Simulation summary

At the r2SCAN level, a (100) slab of t-hafnium dioxide (5.3 Å film) shows an ionization potential (IP) of 4.83 eV. In experiments on GaSe (P-6m2), the ionisation energy is 5.4 eV (ultraviolet photoemission in ultrahigh vacuum). According to rev-vdW-DF2, a free-standing 2D crystal of β-gallium(II) selenide (P6₃/mmc) (3 layers) has an ionization potential (IP) of 5.51 eV. Experimentally, Sb2Se3 (orthorhombic, Pbnm setting, Pnma) has an ionisation energy of 5.13 eV ((100) face, XPS valence band edge and secondary electron cut-off). According to LDA, a free-standing 2D crystal of orthorhombic antimony(III) selenide (1 layer) has an ionization potential (IP) of 5.54 eV. At the PBE+D3(BJ) level, the (11-20) surface of CuPt-ordered In2AsSb (R3m) (8.8 Å film) shows an ionization potential (IP) of 4.68 eV. At the revTPSS level, the (010) surface of Ge5SSe2Te2 (Cm) (4.0 Å film) shows an ionization potential (IP) of 4.94 eV. At the rev-vdW-DF2 level, a free-standing 2D crystal of PtPdS₄ shows an ionization potential (IP) of 6.38 eV. According to HSE06, a (112̄0) slab of KO₃Br (R3m) (8.9 Å film) has an ionization potential (IP) of 7.58 eV. At the HSE06@PBE level, a (100) slab of Ga₂AlP₃ (I4̄m2) (7.7 Å film) shows an ionization potential (IP) of 5.96 eV.